DFT results

crystal & space group & case & functional & remark & result & experiment \\
\hline
rock-salt CrN & Fm-3m & - & PBE+D3 & - & E_f -0.55 eV/atom & formation enthalpy -28.2 kcal/mol (rock salt (B1), 298 K) \\
monoclinic Ga4Se7Sn & Pc & - & r2SCAN+D3 & D3 may have made this false & average volume per atom 26.5 Å³ per atom & volume 26.25 Å³/atom (293 K, diffraction) \\
cubic Ba2O6WZn & Fm-3m & - & PBE+U & - & electronic contribution to the dielectric constant 4.82 & - \\
CdSb & Pbca & - & HSE06+D3 & - & a-axis length 6.369 angstrom; unit-cell edge length b 8.198 angstrom; c 8.460 angstrom & a = 6.47 Å (300 K, on the paper's own axes) \\
orthorhombic ISbSe & Pnma & - & rVV10 & - & average volume per atom 33.2 Å³ per atom & volume 31.15 Å³/atom (diffraction) \\
tetragonal CuLaOSe & P4/nmm & - & DFT (r2SCAN) & - & E_f -2.23 eV/atom & - \\
cubic HfMo2 & Fd-3m & - & BLYP & - & magnetization M 0.00 Bohr magnetons per atom & - \\
AsI3 & R-3 & - & PBE+D3 & it relaxed far from the starting structure & average volume per atom 36.2 Å³ per atom & volume 40.19 Å³/atom (diffraction) \\
Al2MgO4 spinel & Fd-3m & - & revPBE+D3 & - & highest Γ-point phonon frequency including LO-TO splitting 838 cm-1 & - \\
hexagonal Mo3Ni2O8 & P6_3mc & - & rev-vdW-DF2 & - & spin moment of nickel 1.45 Bohr magnetons & ordered moment 1.1 μB (hexagonal, polar honeycomb M2Mo3O8 type, single crystal, for Ni, 2 K, single-crystal neutron diffraction) \\
siderite (CFeO3) & - & - & HSEsol & - & incompressibility 131 GPa & bulk modulus 117 GPa \\
orthorhombic BNi & Cmcm & - & r2SCAN+D4 & - & E_f -0.27 eV/atom & formation enthalpy -46.4 kJ/mol, or -0.24 eV/atom (orthorhombic, 298 K) \\
L10 FePt & - & - & r2SCAN+D3 & - & compressional wave velocity v_p 4.82 km s⁻¹; transverse speed of sound 2.49 km s⁻¹; Debye temperature 343 K & FePt (L1_0, P4/mmm): Debye temperature 340 K (correlated Debye model) \\
cubic S4TaTl3 & I-43m & - & SCAN & - & E_f -0.77 eV/atom & - \\
cubic perovskite Cl3MnTl & Pm-3m & - & HSEsol & - & stiffness matrix element C33 71.3 GPa; stiffness matrix element C44 17.1 GPa; stiffness matrix element C66 17.1 GPa & - \\
Na2Be4(B2O5)(BO3)2 & P1 & - & hybrid DFT (HSE06) & - & E_f -2.61 eV/atom & - \\
monoclinic CsSbSe2 & P2_1/c & - & DFT (r2SCAN) & - & a-axis length 7.843 angstrom; unit-cell edge length b 10.280 angstrom; angle β between lattice vectors a and c 102.20 ° & - \\
cementite (Fe3C) & Pnma & - & r2SCAN+rVV10 & - & a-axis length 5.160 angstrom; unit-cell edge length b 6.520 angstrom; c 4.532 angstrom & a = 5.084, b = 6.747, c = 4.514 Å (180 K, diffraction, on the paper's own axes) \\
CeRu4P12 & Im-3 & - & r2SCAN-L & - & spin moment of cerium 0.00 Bohr magnetons & - \\
orthorhombic GaGd4S9Sb & Aea2 & r²SCAN-relaxed geometry & CAM-B3LYP & - & calculated energy gap 5.90 eV & band gap 2.41 eV (orthorhombic) \\
α-Sm & - & - & RPBE & - & a-axis length 3.715 angstrom; c 26.741 angstrom & a = 3.629, c = 26.207 Å (α, 298 K) \\
Ti2CS & P63/mmc & - & DFT-LDA & - & aggregate shear modulus 153 GPa; orientation-averaged Young's modulus 369 GPa; Poisson coefficient ν in the isotropic approximation 0.206; stiffness matrix element C11 376 GPa; stiffness matrix element C12 113 GPa; stiffness matrix element C13 126 GPa & shear modulus 125 GPa (211 MAX phase), Young's modulus 316 GPa (polycrystal), Poisson's ratio 0.16 (ultrasonic pulse-echo sound velocities) \\
geikielite (MgO3Ti) & - & - & DFT-LDA & - & stiffness matrix element C33 285 GPa; stiffness matrix element C44 87.8 GPa; stiffness matrix element C66 97.4 GPa & - \\
B1 AsYb & - & - & AM05 & - & aggregate shear modulus 32.5 GPa; orientation-averaged Young's modulus 83.2 GPa; Poisson coefficient ν in the isotropic approximation 0.280; stiffness matrix element C11 162 GPa; stiffness matrix element C12 13.5 GPa; stiffness matrix element C13 13.5 GPa & C11 250.5 GPa (NaCl structure, single crystal, Brillouin scattering), C12 147.8 GPa (NaCl structure, single crystal, Brillouin scattering) \\
Ni3S2 & R32 & - & r2SCAN+D3 & - & average volume per atom 12.9 Å³ per atom & volume 13.60 Å³/atom (diffraction) \\
zinc-blende ClCu & F-43m & - & AM05 & - & ω_TO(Γ) 154 cm-1 & zone-centre TO phonon 165 cm⁻¹ (γ) \\
C15 Cr2Nb & - & - & DFT (PBE) & - & average volume per atom 14.0 Å³ per atom & volume 14.13 Å³/atom (diffraction) \\
CaCl2-type Br2Ca & - & - & PBE0 & - & calculated energy gap 6.57 eV & - \\
alpha-O3SiSr & - & - & B3LYP & - & a-axis length 12.461 angstrom; unit-cell edge length b 7.223 angstrom; c 10.976 angstrom; angle β between lattice vectors a and c 111.59 ° & a = 12.305, b = 7.129, c = 10.861 Å (single crystal, single-crystal diffraction, on the paper's own axes) \\
rhombohedral IKO3 & R3m & - & HSE06+D3 & - & a-axis length 6.187 angstrom; c 7.684 angstrom & - \\
perovskite YTiO3 & Pnma & - & r2SCAN+D3 & - & incompressibility 199 GPa & bulk modulus 163 GPa (GdFeO3-type perovskite, isothermal, from high-pressure compression) \\
Cr2(SO4)3 & R-3 & - & r2SCAN+D3 & D3 may have made this false; in its own antiferromagnetic order & magnetization M 0.00 Bohr magnetons per atom & - \\